formula, space group, system, functional, heat of formation [eV per atom], observed
In2SbP, I-42d, -, DFT-HSE06, -0.26, -
Mn₂FeCoP₂, No. 26, -, DFT-r2SCAN, -0.58, -
YCo(CN)₆, No. 194, -, DFT-r2SCAN, -0.14, -
Sn3SiO5, Cc, no spin, DFT-r2SCAN, -1.85, -
Bi₂Mg₄O₉, No. 165, -, r2SCANh, -2.02, -
Ti₂MnOs, No. 225, -, DFT-r2SCAN, -0.47, -
Ba(SCN)2, C2/c, -, HSEsol, -0.50, -
gamma-GaSe, -, -, HSE06+D3, -0.67, "GaSe (P-6m2): formation enthalpy = -159 kJ/mol, or -0.824 eV/atom (298 K)"
Sr₅Al₉, No. 166, -, DFT-r2SCAN, -0.30, -
Ti₃Cu₂, No. 139, -, r2SCAN+rVV10, -0.07, -
Zn2SnS4, I-4, -, DFT-r2SCAN, -0.73, -
Y7CuMn8Te8O48, P1, -, r2SCAN+U, -2.15, -
PuNi₂Ga, No. 194, -, r2SCAN+rVV10, -0.39, -
ZnGaAsS, No. 160, -, optB86b-vdW, -0.56, -
Hg₁₆Cd₁₅PdO₁₆Se₁₆, No. 1, -, DFT-r2SCAN, -0.59, -
hexagonal CrSi₂, -, -, r2SCAN+rVV10, -0.28, formation enthalpy = -23 kcal/mol (298 K)